We ran r2SCAN meta-GGA on HfW2C3 in P63/mmc and found that its formation energy per atom is -0.4 eV atom⁻¹. When CsSc6In7Te14 in R-3 is calculated with r²SCAN+rVV10, the formation energy per atom is -0.9 eV atom⁻¹. We ran r2SCAN meta-GGA on BaLu2O4 in Cmcm and found that its magnetic moment per atom is 0.0 μB/atom. When MnNiGa2 in C2/m is calculated with r2SCAN meta-GGA, the bulk modulus B is 125 GPa. We ran HSE06 hybrid DFT on BeAl2O4 in Pnma and found that its calculated lowest direct bandgap is 8.38 eV, its crystal density is 3.72 g/cm3 and its formation energy with respect to competing phases is -17 meV/atom. In the lab, it shows a band gap of 9.0 eV (single crystal, 300 K, estimate from VUV reflection and luminescence excitation spectra) and a density of 3.71 g/cm³ (chrysoberyl, printed as specific gravity). We ran r2SCAN meta-GGA on NaSbTe3O12·H2O in P1 and found that its volume is 13 Å3/atom. We ran r2SCAN meta-GGA on Fe8BeBAs4 in I422 and found that its magnetic moment per atom is 1.4 μB/atom. We ran r2SCAN meta-GGA on NaCrSnO4 in Pmc21 and found that its formation energy per atom is -2.1 eV atom⁻¹.